Calculated properties

intermetallic SnBi in I-4m2, tetragonal was studied in DFT-r2SCAN (remark: without LO-TO splitting), where its ω_max(Γ) equals 78 cm^-1. MgGeO2 in C2/m, monoclinic was studied in DFT-PBE, where its a-axis length equals 4.358 Å, its unit-cell edge length b equals 4.255 Å, its c equals 10.94 Å, its mass per unit volume equals 4.224 g/cm3, its mean nearest-neighbour distance equals 2.048 Å and its conventional-cell β equals 91.77 deg. Within DFT-PBE, Ni2CdZnO4 in Cm (remark: not the ground state) is found to have a net spin moment of 0.50 μB/atom. Within rSCAN, hafnium tungsten titanium oxide (HfWTi2O8) in Cmmm, orthorhombic (remark: doubtful: the run may have ended in a false, metastable or unconverged electronic or spin state) is found to have a net spin moment of 0.06 μB/atom. Within DFT-PBEsol, rock-salt SiC (uniaxially strained by +3.6% along [111], zero transverse strain) (remark: without LO-TO splitting) is found to have an ω_max(Γ) of 395 cm^-1. When unstrained SiC (3-layer polytype, F-43m) is measured, the highest zone-centre phonon is 795 cm⁻¹ (Raman). Within MACE-MPA-0 (machine-learned potential), pseudobrookite-type MgTi2O5 (at 5 GPa) is found to have a V/N of 11.4 Å3/atom. As measured, MgTi2O5 (Cmcm) at ambient pressure has a volume of 11.37 Å³/atom (diffraction). Within rev-vdW-DF2, GeBi3SbS7 in P3m1, trigonal is found to have a mass per unit volume of 5.866 g/cm3, a mean nearest-neighbour distance of 2.749 Å, an a-axis length of 3.974 Å, a c of 21.64 Å and an average distance from the S site to its first coordination shell of 2.823 Å. Within non-SCC DFTB (tight binding), wurtzite BN (+1.5% (0001) biaxial strain) is found to have a V/N of 6.6 Å3/atom. Experimentally, unstrained BN (F-43m) has a volume of 5.91 Å³/atom (diffraction).